First-principles data

crystal	space group	case	theory	volume [Å³ per atom]	measured
Co2 I1 Sr2	P6₃/mmc	-	r²SCAN	27.2	-
ordered Mg₀.₇₅Zn₀.₂₅Se	P-43m	-	r²SCAN	25.4	-
ordered Sn₀.₁₂₅Ge₀.₈₇₅	P-43m	-	r2SCAN+rVV10	24.0	-
K16Na16(TeSO2)(TeO3)15	P1	-	r²SCAN	19.0	-
Cs2 Mg3 P4 Sn1	P-3m1	-	HSE	27.9	-
Ca1 Ga2 Te4	Cccm	-	r2SCAN+rVV10	31.1	-
Ge1 Mo7 W24	Fm-3m	-	r²SCAN	15.8	-
Bi6OsO12	R-3	-	r²SCAN	15.2	-
K2 Np1 O4	I4/mmm	-	r²SCAN	17.4	-
Ba4 N4 Ti1	P-1	-	r²SCAN	21.2	-
Sc3Tl	P63/mmc	-	r²SCAN	23.1	-
Ag1 Ga1 Mg1 Se3	Cm	-	r²SCAN	25.4	-
TbAlSn2O7	P21/c	-	r2SCAN+rVV10	12.9	-
anti-bixbyite zinc nitride	-	no spin	r2SCAN+rVV10	11.4	-
O3 Sr2 Zn1	C2/c	-	HSE	15.2	-
AgAsSe2	P-1	no spin	r2SCANh	22.7	AgAsSe2 (R-3m): volume 22.54 Å³/atom (diffraction)